crystal, space group, case, functional, remark, mean atomic volume [Å³/atom], measured
Ag₂GeTe₃, Cmc2₁, -3% isotropic strain within the (100) plane, CHGNet 0.3.0 (machine-learned potential), doubtful: it relaxed to a cell whose proportions differ from the given one's by over 8%, 31, -
yttrium platinum germanide YPt₂Ge₂, P4/nmm, at 12 GPa, CHGNet 0.3.0 (machine-learned potential), -, 17, -
Ag₄SbBi, F-43m, -, TM, -, 20, -
lanthanum copper oxide LaCuO₃, R-3c, -, r²SCAN, -, 11, volume 11.54 Å³/atom (diffraction)
Ti₃Co₄Al intermetallic, P4/mmm, -, MACE-MPA-0 (machine-learned potential), -, 13, -
La4ZnCdAs8, I-42m, +1.5% uniaxial strain along [100], PET-OMat-S (machine-learned potential), -, 25, -
In6P4AsSb, P3m1, at 6 GPa, PET-OMat-S (machine-learned potential), -, 26, -
Ti₄GeN₂, Cmcm, -, PET-OMAD-S (machine-learned potential), -, 12, -